Calculated properties

Experimentally, SiO2 (C2221) has a = 5.034, b = 8.755, c = 8.212 Å (diffraction, on the paper's own axes) and a density of 2.26 g/cm³ (α-tridymite, natural mineral). When orthorhombic tridymite (silicon dioxide) (C222_1, orthorhombic) is calculated with DFT-PBE, the lattice parameter along the a axis is 5.042 Å, the b lattice parameter is 8.898 Å, the length of lattice vector c is 8.397 Å, the theoretical density is 2.119 g/cm³, the ⟨dNN⟩ is 1.620 Å and the shortest Si–X distance (X any atom) is 1.616 Å. When BaY2MnO5 (Immm, orthorhombic) (uniaxially strained by +0.8% along [100]) is calculated with DFT-PBEsol, the lattice parameter along the a axis is 3.787 Å, the b lattice parameter is 5.736 Å, the length of lattice vector c is 11.39 Å, the theoretical density is 6.043 g/cm³, the ⟨dNN⟩ is 2.206 Å and the shortest Y–X distance (X in the first shell) is 2.215 Å. We ran DFT-PBE on AgNiCu2Al4 (Pmmm) (+3% biaxial strain in the (001) plane) and found that its lattice parameter along the a axis is 3.088 Å, its b lattice parameter is 6.031 Å, its length of lattice vector c is 6.027 Å, its theoretical density is 5.940 g/cm³, its ⟨dNN⟩ is 2.598 Å and its shortest Ag–X distance (X in the first shell) is 2.705 Å. When WMoS2Se2 (Pm, monoclinic) ((001) in-plane biaxial strain of +3%) is calculated with PBE+D3(BJ), the lattice parameter along the a axis is 5.735 Å, the b lattice parameter is 3.313 Å, the length of lattice vector c is 12.38 Å, the theoretical density is 7.175 g/cm³, the ⟨dNN⟩ is 2.466 Å and the shortest Mo–X distance (X in the first shell) is 2.415 Å.